First-principles data

When MgZrNi2 (Amm2) is calculated with SevenNet-l3i5 (machine-learned potential) (remark: without LO-TO splitting), the maximum zone-center phonon frequency (no LO-TO splitting) is 268 cm⁻¹.

When ordered Mg0.6Zn0.4Te (I-4m2) ([001] axis strained uniaxially by +0.75%) is calculated with HSE06, the calculated smallest direct gap is 2.622 eV.

Experiment gives NiMoO4 (P2/c) a highest zone-centre phonon of 852 cm⁻¹ (polycrystal, 295 K, Raman spectroscopy). When wolframite-type nickel(II) molybdate (P2/c) is calculated with MACE-MPA-0+D3(BJ) (machine-learned potential) (remark: not the ground state; without LO-TO splitting), the maximum zone-center phonon frequency (no LO-TO splitting) is 815 cm⁻¹.

We ran PET-MAD-S 1.6 (machine-learned potential) on TiRu3C2N2 (I4/mmm) and found that its lowest zone-centre optic mode frequency (negative when imaginary) is -278.3 cm⁻¹.

When NiAuIn4 (P4/mmm) is calculated with PBEsol, the lowest zone-centre optic mode frequency (negative when imaginary) is 76.00 cm⁻¹, the phonon-limited basal-plane resistivity at room temperature is 5.895 μΩ cm, the e-ph resistivity at room temperature (I ∥ c) is 7.273 μΩ cm, the electron-phonon coupling constant λ is 0.284 and the mean free path of electrons at room temperature is 17.59 nm.

When MgGe2 (R-3m) is calculated with MS1, the heat of formation is -0.02 eV atom⁻¹.

When CsKPdH2 (I4mm) is calculated with PBEsol (remark: doubtful), the static dielectric constant is 11.2.

We ran LDA on Ta2W5 (R-3m) and found that its mean atomic volume is 15.9 Å3/atom.

When SnTeS4 (P2/m) is calculated with rev-vdW-DF2, the heat of formation is -0.26 eV atom⁻¹.

When RhPSe (P213) is calculated with r2SCAN+rVV10, the calculated Eg is 1.39 eV.

We ran HISS on Sc2CSb (P63/mmc) and found that its lowest zone-centre optic mode frequency (negative when imaginary) is 62.19 cm⁻¹.

When In5P4Sb (Cm) is calculated with r2SCAN, the mean atomic volume is 27.4 Å3/atom.